Within r²SCAN+rVV10, rhombohedral AuSbTe₂ (space group R3̄m, rhombohedral) is found to have a volume per atom of 26.9 Å³ per atom. Within r²SCAN+rVV10, SiSe2 (space group I4/mcm) is found to have a volume per atom of 30.1 Å³ per atom. Experiment gives SiSe2 (Ibam) a volume of 28.25 Å³/atom (diffraction).